First-principles data

## CsPbSb (P63mc)
vdW-DF-C09 results
calculated bandgap: 0.6 eV

## orthorhombic LaLuO3, -2.4% (100) biaxial strain
HSE06@PBE results
remark: doubtful: a single step from semilocal orbitals may not be sound here
calculated bandgap: 7.4 eV
experiment: unstrained LaLuO3 (perovskite, Pnma): optical gap = 5.6 eV

## ZrSPo (Pnma)
rVV10 results
calculated bandgap: 0.0 eV

## Mn2GeIn (P4/mmm)
DFT (LDA) results
calculated bandgap: 0.0 eV

## Ir3CuAl4 (I4/mmm), I4/mmm order with 42% unlike pairs
WC results
calculated bandgap: 0.0 eV

## AgCo4 (I4/m), on the lattice of IrCo4
DFT (LDA) results
calculated bandgap: 0.0 eV

## GeC (P3m1), on the lattice of SiC
DFT (r2SCAN) results
calculated bandgap: 2.3 eV

## KHBr2 (I4/mcm, #140), +1.5% shear deformation between [001] and [100]
PBE0 results
calculated bandgap: 6.2 eV

## Au8In2SnPbSb4 (Cmmm, #65)
HSEsol results
calculated bandgap: 0.0 eV

## Ga5AlN2As4 (Cm), -3% uniaxial strain along [001]
DFT (r2SCAN) results
calculated bandgap: 0.0 eV

## rubidium sodium barium phosphide (RbNaBa2P2) (P-4m2, #115)
hybrid DFT (HSE06) results
calculated bandgap: 1.5 eV

## Ca2PdAu3Cd2 intermetallic (P3m1, #156), in the Ca2PdAu3In2 lattice
DFT-PBEsol results
calculated bandgap: 0.0 eV

## rubidium lead telluride (RbPbTe2) (I4/mcm, #140)
MS1 results
calculated bandgap: 0.0 eV

## silver sodium chloride (AgNa2Cl3) (P-3m1, #164), in the KNa2Cl3 lattice
PBEsol0 results
calculated bandgap: 4.7 eV

## C10H9IN2O (P-1, #2)
CAM-B3LYP results
calculated bandgap: 6.8 eV

## 4H-ZnS
evGW@r²SCAN results
calculated bandgap: 4.0 eV
experiment: band gap = 3.85 eV (4H)

## SrCu2Ga2 (P4/nmm)
DFT (LDA) results
calculated bandgap: 0.0 eV

## inverse Heusler Ti2FeGa (F-43m, #216)
mBEEF results
calculated bandgap: 0.0 eV

## Ni3AuSn2 intermetallic (P6/mmm, #191), ordering with P6/mmm symmetry, 67% of pairs unlike
DFT (r2SCAN) results
calculated bandgap: 0.0 eV

## C8H6N2O2Te4 (P-1, #2), +3% (010) biaxial strain
HSEsol results
calculated bandgap: 0.3 eV

## SrHSeBr (P6_3mc, #186)
DFT-PBEsol results
calculated bandgap: 2.9 eV

## palladium platinum manganese telluride (PdPtMnTe6) (P312, #149)
HSEsol results
calculated bandgap: 0.0 eV

## RuAl2 intermetallic (I4/mmm, #139), +0.75% (100) biaxial strain
SG4 results
calculated bandgap: 0.0 eV
experiment: unstrained RuAl2 (Fddd): band gap = 0.3 eV (polycrystal, 95% dense, Arrhenius fit of resistivity above 500 K)

## bismuth sulfide (Bi2S3) (Pccn, #56)
CAM-B3LYP results
calculated bandgap: 5.0 eV
experiment: Bi2S3 (orthorhombic, Pnma): band gap = 1.3 eV